Calculated properties

compound; symmetry; system; functional; remark; result; measured
Ge2SbScTe5; P3m1, trigonal; (0001) in-plane biaxial strain of -2%; DFT-HSE06; -; calculated minimum direct band gap 0.653 eV; -
Br6Cs2U; Fm-3m, cubic; -; DFT-r2SCAN; doubtful: the cells may be in different spin or electronic states, so their differences needn't come from the stated change; "average DOS within approximately ±0.2 eV of the Fermi level 0.947 states/eV per atom; maximum spin magnetic moment on a single atom 1.998 Bohr magnetons"; -
LiS; P63/mmc, hexagonal; (0001) in-plane biaxial strain of +3%; DFT-HSE06; -; strain component in the direction normal to (0001) -0.291 %; -
Ge7Si; P-4m2, tetragonal; external pressure of 6 GPa; Tersoff (force field); -; atomic volume 20.8 A^3/atom; -
Cd4Cs2KP4Rb; C2/m, monoclinic; (010) in-plane biaxial strain of +2%; DFT-HSE06; -; calculated minimum direct band gap 0.838 eV; -
AlCo4Pt4; I4/mmm, tetragonal; -; DFT-PBEsol; -; "average DOS within approximately ±0.2 eV of the Fermi level 0.996 states/eV per atom; near-E_F spin polarization -55.02 %; maximum spin magnetic moment on a single atom 1.700 Bohr magnetons; magnetocrystalline anisotropy energy (MAE, easy axis positive) 0.328 meV per atom; magnetocrystalline anisotropy energy density (positive for an easy axis) 4.072 MJ/m³; element-resolved orbital moment for the most magnetic element 0.060 Bohr magnetons"; -
SSeZr; P63mc, hexagonal; -; DFT-r2SCAN; -; hole effective mass (harmonic mean over directions) 0.361 m₀; -
CdPb3SSe3; Imm2, orthorhombic; +2% [100] uniaxial strain; M06-SX; -; calculated E_g 1.52 eV; -
Ga2MgPt4Ti; Amm2, orthorhombic; -; optPBE-vdW; doubtful: it includes the strain energy of another functional's geometry; formation energy per atom -0.75 eV atom⁻¹; -
Na2TlPO4; I-42m; -; DFT-r2SCAN; -; m_e* 0.67 m₀; -
AlGa4P5; R3m, rhombohedral; (0001) in-plane biaxial strain of +1.6%; GFN1-xTB (tight binding); -; "ΔE vs. the undeformed cell 5.178 meV per atom; mean in-plane stress (negative in compression) 2.270 GPa"; -
Cd2InNaS4; I-42m, tetragonal; -; DFT-r2SCAN; -; m_e* 0.21 m₀; -
C6H6BIO2; P-1; at 0.5 GPa; HSE06+D3; -; "lattice parameter a 4.813 Å; b-axis lattice constant 7.098 Å; unit-cell parameter c 10.88 Å; crystallographic density D_x 2.232 g/cm3; ⟨d_NN⟩ 1.177 Å; minimum first-shell distance around B 1.363 Å"; C6H6BIO2 (P-1): a = 4.913, b = 7.259, c = 11.19 Å (single crystal, 193 K, single-crystal X-ray diffraction, on the paper's own axes)
NaTaI6; C2/m; -; PBE0; -; calculated minimum direct band gap 2.537 eV; -
As2MoTi; Pmc21, orthorhombic; uniaxial strain ∥ [001]: +2%, transverse dimensions constant; DFT-PBEsol; -; "average DOS within approximately ±0.2 eV of the Fermi level 0.464 states/eV per atom; ΔE vs. the undeformed cell 4.574 meV per atom; uniaxial stress (tension positive) 4.595 GPa"; -
La3NZn; P4/mmm, tetragonal; -; DFT-PBEsol; without LO-TO splitting; highest Γ-point phonon frequency 369 1/cm; -